Calculated properties

| Compound | Symmetry | Case | Method | Remark | Result | observed |
|---|---|---|---|---|---|---|
| LuNi2Si2 | I4/mmm | +2% uniaxial strain along [100] | DFT-r2SCAN | without LO-TO splitting | top zone-centre optical mode 428 1/cm | - |
| bromellite (beryllium monoxide) | - | +2% equibiaxial strain in (10-10) | Tersoff (force field) | - | atomic volume 7.7 Å^3/atom | unstrained BeO (P63mc): volume = 6.90 Å³/atom (diffraction) |
| γ′-trinickel aluminide | Pm-3m | +0.8% equibiaxial strain in (001) | DFT-PBEsol | - | atomic volume 11.0 Å^3/atom | - |
| W$_2$N (ditungsten nitride) | P6$_3$/mmc | - | PET-MAD-S 1.6 (machine-learned potential) | - | frequency of the lowest Γ-point optical mode (negative values denote imaginary frequencies) 88.82 1/cm | - |
| Al2BP3 | Imm2 | +1.5% biaxial strain in the (001) plane | DFT-PBEsol | - | atomic volume 17.4 Å^3/atom | - |
| Ta$_7$Mo | Cmmm | - | DFT-PBEsol | without LO-TO splitting | top zone-centre optical mode 199 1/cm | - |
| Cu$_2$ZnSiSe$_2$Te$_2$ | Fmm2 | -2% strain applied along the [001] axis | LDA+U | - | calculated minimum direct band gap 0.292 eV | - |
| NaIn$_3$Sb$_2$Te$_2$ | P-4m2 | - | r2SCAN0 | - | calculated bandgap 1.65 eV | - |